| Crystal | Space group | System | Method | Remark | Result | measured |
|---|---|---|---|---|---|---|
| trigonal BaSi2 | P-3m1 | -2.25% biaxial strain in the (11-20) plane | HSE06 | - | theoretical band gap 0.00 eV | unstrained BaSi2 (Pnma): band gap = 1.24 eV (diffuse reflectance) |
| Zr5Ru3 | P4/mmm | - | MACE-MPA-0 (machine-learned potential) | - | lowest optical phonon at the zone centre (negative if imaginary) 51.52 cm⁻¹ | - |
| BaBeSbH | P3m1 | - | r²SCAN+D4 | - | volume 21.2 Å³ per atom | - |
| La$_{4}$CuIn$_{3}$ | Pmm2 | - | LDA | - | density of states within about 0.2 eV of the Fermi level 1.077 states/eV per atom | - |
| TiCuAl$_{2}$ | I$\bar{4}$m2 | - | PBEsol | - | Drude plasma energy (along c) 5.409 eV; resistivity times mean free path, ρλ (mean over directions) 9.584 10⁻¹⁶ Ω m²; resistivity times mean free path, ρλ (in the basal plane) 11.30 10⁻¹⁶ Ω m²; resistivity times mean free path, ρλ (along c) 7.348 10⁻¹⁶ Ω m²; Poisson's ratio (Hill average) 0.291; longitudinal speed of sound in a polycrystal 6.460 km/s | - |
| ordered SiTe$_{1.5}$S$_{0.5}$ | C2 | - | PBEsol | doubtful | mean electronic relative permittivity 9.039; mean lattice thermal conductivity at 300 K 2.006 W/(m K); mean lattice thermal conductivity at 300 K with a single isotope of each element 2.049 W/(m K); long-wavelength refractive index (mean over directions) 3.006 | - |
| Al$_{4}$NPAs$_{2}$ | Pm | in the Ga$_{4}$NPAs$_{2}$ lattice | r²SCAN | - | lowest optical phonon at the zone centre (negative if imaginary) 92.88 cm⁻¹ | - |
| GeSiO4 | I41md | -1% uniaxial strain along [110] | PBEsol | - | volume 8.6 Å³ per atom | - |